First-principles data

With optB88-vdW, we obtain for AuGa3 (Pm-3n) (remark: doubtful) a density of states N(E) averaged over approximately EF ± 0.2 eV of 0.324 states/eV per atom.
Calculations on CuGaSe₂ (#123) (+3% strain applied along the [001] axis) with r2SCAN yield a calculated band-gap energy of 0.00 eV. In the lab, unstrained CuGaSe2 (I-42d) shows a band gap of 1.69 eV (single crystal, listed with 7.7 K photoluminescence data).
Calculations on InGaAl2O6 (R3) with PBEsol yield an electron effective mass m* of 0.29 m₀.
With PBEsol, we obtain for TiO₂-B (+1.2% biaxial strain parallel to (010)) (remark: doubtful) an orientationally averaged effective hole mass (harmonic average) of 4.103 m₀. When unstrained TiO2 (anatase, I41/amd) is measured, the hole mass is 0.8 m_e.
Calculations on VSnSe₄ (#164) with SevenNet-0 (machine-learned potential) (remark: doubtful: it includes the strain energy of another functional's geometry) yield a ΔEf of -0.44 eV atom⁻¹.
Calculations on FeCoO2 (P-3m1) with r2SCAN yield a net magnetization of 1.75 Bohr magnetons per atom.
With r2SCAN, we obtain for Ag a density of states N(E) averaged over approximately EF ± 0.2 eV of 0.258 states/eV per atom, an average band velocity magnitude at EF of 14.71 10⁵ m/s, a Voigt–Reuss–Hill shear modulus of 30.06 GPa, a polycrystalline Young's modulus (Hill) of 82.30 GPa, a C11 of 125.9 GPa and a C12 of 94.03 GPa. In experiments on Ag (Fm-3m), the shear modulus is 30 GPa (fcc), the Young's modulus is 79 GPa (fcc), the C11 is 122 GPa (cubic, 298 K) and the C12 is 93.7 GPa (single crystal, 298 K).
With PBEsol, we obtain for WReO₆ (#123) a density of states N(E) averaged over approximately EF ± 0.2 eV of 0.161 states/eV per atom.
With LDA, we obtain for Mg2CuTi (P4/mmm) (at 16 GPa) a density of states N(E) averaged over approximately EF ± 0.2 eV of 0.911 states/eV per atom and an average band velocity magnitude at EF of 3.265 10⁵ m/s.
With PET-OMAD-S (machine-learned potential), we obtain for GaAl₂PAs₂ (#156) a ΔEf of -0.43 eV atom⁻¹.
Calculations on RhCo (R-3m) with PBE yield a density of states N(E) averaged over approximately EF ± 0.2 eV of 1.488 states/eV per atom, an average band velocity magnitude at EF of 3.465 10⁵ m/s, a spin polarisation near the Fermi level of -30.75 % and a maximum site-projected spin moment of 1.868 Bohr magnetons.
With r2SCAN, we obtain for TaW₂MoP₄ (#38) a ΔEf of -0.64 eV atom⁻¹.
With MS2, we obtain for CuBiSeCl₂ (#63) a calculated smallest direct gap of 0.822 eV. Experiment gives CuBiSeCl2 (Pnma) a band gap of 1.33 eV (powder, 300 K, diffuse reflectance).
With PET-OMat-S+D3(BJ) (machine-learned potential), we obtain for 2H-GaP an atomic volume of 20.2 Å³ per atom. In experiments on GaP (F-43m), the volume is 20.24 Å³/atom (diffraction).
Calculations on B₃PAsSb (#156) with PBE (remark: doubtful: it includes the strain energy of another functional's geometry) yield a ΔEf of 0.09 eV atom⁻¹.
With LDA, we obtain for Sr₂TiSnO₆ (#123) (remark: doubtful) an electron effective mass m* of 0.61 m₀.